Simulation summary

r2SCAN run on HfNbRh6 (space group P-6m2) finished: modulus of the niobium nuclear quadrupole coupling e²Qq/h = 10.7 MHz, highest Nb NQR frequency = 1.79 MHz
r2SCAN run on CaNiRhAs2 (space group I-4m2) finished: modulus of the arsenic nuclear quadrupole coupling e²Qq/h = 94.5 MHz, highest As NQR frequency = 47.3 MHz
r2SCAN run on VCrPd14 (space group P4/mmm) finished: modulus of the chromium nuclear quadrupole coupling e²Qq/h = 5.32 MHz, highest Cr NQR frequency = 2.66 MHz
r2SCAN run on Na2CaV4O12 (space group P4/nbm, #125) finished: modulus of the calcium nuclear quadrupole coupling e²Qq/h = 1.36 MHz, highest Ca NQR frequency = 0.292 MHz, main component V_zz of the EFG tensor at V = -5.13 ×10²¹ V/m², EFG asymmetry (V) = 0.38, modulus of the vanadium nuclear quadrupole coupling e²Qq/h = 6.45 MHz, highest V NQR frequency = 1.36 MHz
r2SCAN+rVV10 run on BiMo2O7(O3) (space group P21/m) finished: modulus of the molybdenum nuclear quadrupole coupling e²Qq/h = 5.38 MHz, highest Mo NQR frequency = 1.43 MHz
r2SCAN run on SrIrCuGa (space group R3m, #160) finished: modulus of the copper nuclear quadrupole coupling e²Qq/h = 34.3 MHz, highest Cu NQR frequency = 17.1 MHz, main component V_zz of the EFG tensor at Ga = 14.2 ×10²¹ V/m², EFG asymmetry (Ga) = 0.00, modulus of the gallium nuclear quadrupole coupling e²Qq/h = 58.7 MHz, highest Ga NQR frequency = 29.4 MHz
r2SCAN run on Sc2Ga2Sn (space group P4/mbm, #127) finished: modulus of the gallium nuclear quadrupole coupling e²Qq/h = 28.3 MHz, highest Ga NQR frequency = 15.5 MHz, main component V_zz of the EFG tensor at Sn = -9.26 ×10²¹ V/m², EFG asymmetry (Sn) = 0.00
r2SCAN run on La2MgCu4Ga3 (space group P-4m2, #115) finished: modulus of the magnesium nuclear quadrupole coupling e²Qq/h = 4.87 MHz, highest Mg NQR frequency = 1.46 MHz
r2SCAN+rVV10 run on BaMgCdBr6 (space group P-31c, #163) finished: modulus of the magnesium nuclear quadrupole coupling e²Qq/h = 0.270 MHz, highest Mg NQR frequency = 0.081 MHz, main component V_zz of the EFG tensor at Cd = 0.29 ×10²¹ V/m², EFG asymmetry (Cd) = 0.00, main component V_zz of the EFG tensor at Br = -14.1 ×10²¹ V/m², EFG asymmetry (Br) = 0.37
r2SCAN+rVV10 run on C12H16Br2CuN4O2 (space group P-1, #2) finished: modulus of the oxygen nuclear quadrupole coupling e²Qq/h = 10.1 MHz, highest O NQR frequency = 2.86 MHz, main component V_zz of the EFG tensor at Br = 26.6 ×10²¹ V/m², EFG asymmetry (Br) = 0.39, modulus of the bromine nuclear quadrupole coupling e²Qq/h = 199 MHz, highest Br NQR frequency = 102 MHz
r2SCAN+rVV10 run on C6H5ClIN (space group P2_12_12_1, #19) finished: modulus of the iodine nuclear quadrupole coupling e²Qq/h = 1803 MHz, highest I NQR frequency = 540 MHz, main component V_zz of the EFG tensor at Cl = 34.5 ×10²¹ V/m², EFG asymmetry (Cl) = 0.07, modulus of the chlorine nuclear quadrupole coupling e²Qq/h = 68.1 MHz, highest Cl NQR frequency = 34.1 MHz
r2SCAN+rVV10 run on CsHI6 (space group P-1, #2) finished: modulus of the hydrogen nuclear quadrupole coupling e²Qq/h = 0.032 MHz, highest H NQR frequency = 0.025 MHz
r2SCAN run on Zr3RuCu (space group Cmcm, #63) finished: modulus of the copper nuclear quadrupole coupling e²Qq/h = 11.6 MHz, highest Cu NQR frequency = 5.80 MHz
r2SCAN run on CuNiTe3 (space group Cmc21) finished: modulus of the nickel nuclear quadrupole coupling e²Qq/h = 5.76 MHz, highest Ni NQR frequency = 2.97 MHz
r2SCAN run on LaMgIr2Ge2 (space group P-3m1, #164) finished: modulus of the magnesium nuclear quadrupole coupling e²Qq/h = 3.44 MHz, highest Mg NQR frequency = 1.03 MHz, main component V_zz of the EFG tensor at Ge = 10.6 ×10²¹ V/m², EFG asymmetry (Ge) = 0.00, modulus of the germanium nuclear quadrupole coupling e²Qq/h = 50.0 MHz, highest Ge NQR frequency = 8.34 MHz
r2SCAN+U+rVV10 run on orthorhombic CuGeO3 finished: modulus of the germanium nuclear quadrupole coupling e²Qq/h = 18.7 MHz, highest Ge NQR frequency = 3.11 MHz
r2SCAN run on monoclinic Rb2KScF6 finished: modulus of the potassium nuclear quadrupole coupling e²Qq/h = 0.423 MHz, highest K NQR frequency = 0.214 MHz, main component V_zz of the EFG tensor at Sc = 0.187 ×10²¹ V/m², EFG asymmetry (Sc) = 0.57, modulus of the scandium nuclear quadrupole coupling e²Qq/h = 0.994 MHz, highest Sc NQR frequency = 0.206 MHz
r2SCAN run on Sr2MgAg4Al3 (space group P-4m2, #115) finished: modulus of the magnesium nuclear quadrupole coupling e²Qq/h = 3.78 MHz, highest Mg NQR frequency = 1.13 MHz
r2SCAN run on CoAlSi (space group P21/m) finished: modulus of the aluminum nuclear quadrupole coupling e²Qq/h = 10.9 MHz, highest Al NQR frequency = 2.92 MHz, main component V_zz of the EFG tensor at Si = -4.51 ×10²¹ V/m², EFG asymmetry (Si) = 0.88
r2SCAN run on LiNbO3 (space group Pnma) finished: modulus of the niobium nuclear quadrupole coupling e²Qq/h = 10.5 MHz, highest Nb NQR frequency = 1.71 MHz [observed: LiNbO3 (R3c): quadrupole coupling = 22.02 MHz (for Nb, for ⁹³Nb)]
r2SCAN run on Sc6HfZr2 (space group C2/m, #12) finished: modulus of the zirconium nuclear quadrupole coupling e²Qq/h = 22.8 MHz, highest Zr NQR frequency = 6.82 MHz
r2SCAN run on Sr2Pd3CuSi4 (space group P-4m2, #115) finished: modulus of the copper nuclear quadrupole coupling e²Qq/h = 4.37 MHz, highest Cu NQR frequency = 2.19 MHz
r2SCAN run on Nb3VMo (space group C2/m) finished: modulus of the molybdenum nuclear quadrupole coupling e²Qq/h = 0.500 MHz, highest Mo NQR frequency = 0.139 MHz
r2SCAN run on ZnGaF6 (space group R-3, #148) finished: modulus of the gallium nuclear quadrupole coupling e²Qq/h = 25.3 MHz, highest Ga NQR frequency = 12.7 MHz, main component V_zz of the EFG tensor at F = 17.9 ×10²¹ V/m², EFG asymmetry (F) = 0.35
r2SCAN run on Mg3Cu4Ge2 (space group P-62m, #189) finished: modulus of the germanium nuclear quadrupole coupling e²Qq/h = 11.2 MHz, highest Ge NQR frequency = 1.87 MHz
r2SCAN run on orthorhombic perovskite BaHfS3 finished: modulus of the hafnium nuclear quadrupole coupling e²Qq/h = 97.3 MHz, highest Hf NQR frequency = 20.3 MHz
r2SCAN run on PdPt7Bi2Sb2 (space group I4/mmm) finished: modulus of the bismuth nuclear quadrupole coupling e²Qq/h = 136 MHz, highest Bi NQR frequency = 22.6 MHz, main component V_zz of the EFG tensor at Sb = -20.8 ×10²¹ V/m², EFG asymmetry (Sb) = 0.00, modulus of the antimony nuclear quadrupole coupling e²Qq/h = 273 MHz, highest Sb NQR frequency = 81.8 MHz
r2SCAN run on SrTiTeO6 (space group P312, #149) finished: modulus of the titanium nuclear quadrupole coupling e²Qq/h = 9.93 MHz, highest Ti NQR frequency = 2.13 MHz, main component V_zz of the EFG tensor at Te = 0.70 ×10²¹ V/m², EFG asymmetry (Te) = 0.00, main component V_zz of the EFG tensor at O = 9.07 ×10²¹ V/m², EFG asymmetry (O) = 0.20
r2SCAN run on Ti5MoIn2 (space group I4/mmm, #139) finished: modulus of the indium nuclear quadrupole coupling e²Qq/h = 152 MHz, highest In NQR frequency = 25.4 MHz
r2SCAN run on Sc4InGaC2 (space group P-6m2, #187) finished: modulus of the gallium nuclear quadrupole coupling e²Qq/h = 86.7 MHz, highest Ga NQR frequency = 43.4 MHz, main component V_zz of the EFG tensor at C = 0.51 ×10²¹ V/m², EFG asymmetry (C) = 0.00
r2SCAN run on La3Ni3Bi4 (space group I-43d, #220) finished: modulus of the nickel nuclear quadrupole coupling e²Qq/h = 2.09 MHz, highest Ni NQR frequency = 1.04 MHz, main component V_zz of the EFG tensor at Bi = -12.8 ×10²¹ V/m², EFG asymmetry (Bi) = 0.00, modulus of the bismuth nuclear quadrupole coupling e²Qq/h = 130 MHz, highest Bi NQR frequency = 21.7 MHz
r2SCAN+rVV10 run on Sr3Ca3As4P2 (space group P-62m) finished: modulus of the calcium nuclear quadrupole coupling e²Qq/h = 1.14 MHz, highest Ca NQR frequency = 0.245 MHz, main component V_zz of the EFG tensor at As = 30.4 ×10²¹ V/m², EFG asymmetry (As) = 0.00, modulus of the arsenic nuclear quadrupole coupling e²Qq/h = 229 MHz, highest As NQR frequency = 114 MHz